With PBE, we obtain for γ-lithium aluminate(001) (film thickness 7.9 Å) a nearest-neighbor distance averaged over all atoms of 1.767 Å, a distance between the top and bottom atomic planes of the slab of 6.458 Å and a shortest nearest-neighbor distance of 1.676 Å.
With LAK, we obtain for substitutional C on the N site (next to 3 Al and 1 In) in ordered Al₀.₅In₀.₅N (R3m, no. 160) (with 25% carbon) (remark: doubtful) a total spin magnetic moment of the cell of 0.292 Bohr magnetons and a largest single-site spin moment (m_max) of 0.165 Bohr magnetons.
With r2SCAN, we obtain for ZnSnBi₂(11-20) (R3m, no. 160) (film thickness 9.2 Å) (remark: doubtful: it includes the strain energy of another functional's geometry) a surface energy per unit area of 0.42 J m-2.
With SevenNet-0 (machine-learned potential), we obtain for magnesium metasilicate (C2/m, no. 12) an average volume per atom of 10.4 Å³ per atom. As measured, MgSiO3 (Pbca) has a volume of 10.43 Å³/atom (diffraction).
Calculations on hcp lanthanum(0001) (film thickness 11.9 Å) with rev-vdW-DF2 (remark: doubtful: it includes the strain energy of another functional's geometry) yield a surface energy per unit area of 0.83 J m-2.
Calculations on a neutral C-on-Ge antisite defect in GeC₇ (P-43m, no. 215) (in the germanium-rich limit, using a cell of 64 atoms) with PBE yield a ΔEf of -5.30 eV.
With SevenNet-l3i5 (machine-learned potential), we obtain for a neutral Al-on-In antisite defect in InAlO₃ (R32, no. 155) (40 atoms per supercell, pure elements as reference) a ΔEf of -3.37 eV.
Calculations on antifluorite sodium selenide(110) (Fm-3m, no. 225) (film thickness 9.7 Å) with PBEsol yield an E_vac − E_VBM of 4.61 eV.
Calculations on orthorhombic perovskite lanthanum scandate(100) (film thickness 11.5 Å) with r2SCAN+D3(BJ) yield an E_vac − E_VBM of 5.84 eV.
Calculations on a 2D form of 1T-platinum disulfide (1-layer) with HSE06@PBE yield a calculated Eg (direct) of 2.808 eV.
Calculations on a neutral F interstitial in Ca3Cu2O4Cl2 (I4/mmm) (44-atom cell, from the pure elements) with PBE yield a ΔEf of -1.39 eV.
Calculations on ScTaB2 (Pmn21) with PBEsol yield a unit-cell parameter a of 3.135 Å, a length of lattice vector b of 6.431 Å, a c-axis lattice parameter of 4.704 Å, a theoretical density of 8.668 g cm⁻³, a nearest-neighbor distance averaged over all atoms of 2.140 Å and a shortest nearest-neighbor distance of 1.854 Å.
With PBEsol, we obtain for ordered In₀.₄Ga₀.₂Al₀.₄As (R3m, no. 160) a second-order elastic constant C44 of 29.02 GPa, a Poisson's ratio νH in the Hill approximation of 0.277, a Vickers hardness HV from an empirical formula of 5.057 GPa, a longitudinal acoustic velocity (polycrystalline average) of 4.732 km/s, a transverse sound velocity vt of the polycrystalline aggregate of 2.628 km/s and a ΘD (elastic) of 298.3 K.
Calculations on a neutral Zn vacancy (site 2 of 3) in ordered Mg₀.₅Zn₀.₅O (Cm, no. 8) (simulation box of 36 atoms) with vdW-DF-C09 yield a calculated largest spacing between adjacent energy levels near the Fermi level of 2.081 eV and a calculated energy of the lowest unoccupied state relative to the highest occupied state of 0.000 eV. In experiments on Mg0.5Zn0.5O (alloy), the band gap is 4.5 eV (film, metastable solid solution).
Calculations on substitutional W on the Zr site in cubic Laves phase ZrV₂ (sublattice concentration 1/8) with PBEsol (remark: doubtful) yield a density of states within about 0.4 eV of the Fermi energy of 1.522 states/eV per atom.
With rev-vdW-DF2, we obtain for IrCuAl₂ (Cmme, no. 67) a calculated electronic band gap of 0.00 eV.
Calculations on Ag₂CuSn(010) (Pm, no. 6) (film thickness 11.5 Å) with PBEsol yield an electron work function of 4.55 eV.
Calculations on GdLuO₃ (P3m1, no. 156) with MACE-MPA-0 (machine-learned potential) yield a second-order elastic constant C44 of 74.94 GPa and a Poisson's ratio νH in the Hill approximation of 0.388.
With PBEsol, we obtain for ordered Hf₀.₅Ti₀.₅SnO₄ (P3m1, no. 156) a formation energy from the elements of -2.19 eV per atom.
Calculations on niobium carbide(10-10) (P6₃/mmc, no. 194) (film thickness 8.0 Å) with MACE-MPA-0 (machine-learned potential) yield a surface energy per unit area of 2.32 J m-2. When NbC (Fm-3m) is measured, the mean surface energy is 2.35 J/m².
With r2SCAN, we obtain for the (11-20) surface of IrPd2NiSi2 (P3m1) (4.0 Å film) a density of states within about 0.2 eV of the Fermi energy of 0.664 states/eV per atom.
With PBEsol, we obtain for neutral O at an interstitial site in ordered AlAs₀.₅Sb₀.₅ (R3m, no. 160) (simulation box of 28 atoms) a largest displacement of a host atom of 0.576 Å.
With LDA, we obtain for a 2D form of ordered PtS₀.₅Se₁.₅ (Pm, no. 6) (1-layer) (remark: doubtful) an E_vac − E_VBM of 5.81 eV.
Calculations on L10 PtNi(110) (P4/mmm, no. 123) (film thickness 9.5 Å) with PBE yield a calculated electronic band gap of 0.00 eV. Measurements on bulk Pt0.5Ni0.5 (alloy, disordered fcc, Fm-3m) find a band gap of 0 eV (a metal, no gap).
Calculations on substitutional Li on the Mg site (site 1 of 2) in Mg₃H₄O₅ (P-3m1, no. 164) (sublattice concentration 1/12) with r2SCAN+D3(BJ) (remark: doubtful: the result may have an error that comes from the set-up or the analysis) yield an avg. dopant–NN distance (6 neighbors) of 2.131 Å.
Calculations on diamond-cubic germanium with PBE yield a longitudinal acoustic velocity (polycrystalline average) of 4.791 km/s, a transverse sound velocity vt of the polycrystalline aggregate of 2.910 km/s and a ΘD (elastic) of 332.3 K. Experimentally, it has a longitudinal speed of sound of 5400 m/s (low frequency), a transverse speed of sound of 3.1 km/s (293 K) and a Debye temperature of 373 K (calorimetric).
Calculations on β-tin nitride(0001) (film thickness 8.6 Å) with r2SCAN yield a calculated electronic band gap of 0.35 eV. Measurements on bulk Sn3N4 (Fd-3m) find a band gap of 1.6 eV (powder, soft X-ray absorption and emission spectroscopy).
With PBEsol, we obtain for HfZrNbN₃(110) (I4mm, no. 107) (film thickness 8.9 Å) a density of states within about 0.2 eV of the Fermi energy of 0.354 states/eV per atom.
Calculations on ordered Sn₀.₅Ge₀.₅N(010) (Ima2, no. 46) (film thickness 3.9 Å) with RPBE (remark: doubtful: it includes the strain energy of another functional's geometry) yield a surface energy per unit area of 0.84 J m-2.
Calculations on Ga₁₃C₂ (R-3m, no. 166) with PET-MAD-S 1.6 (machine-learned potential) (remark: without LO-TO splitting) yield a highest optical phonon frequency at Γ of 752 1/cm.
Calculations on Ti₅Pd₃Si₈ (Pm, no. 6) with PBEsol yield a calculated electronic band gap of 0.00 eV.
With PBE, we obtain for SrPtIn₂ (Cmcm, no. 63) an average volume per atom of 25.2 Å³ per atom.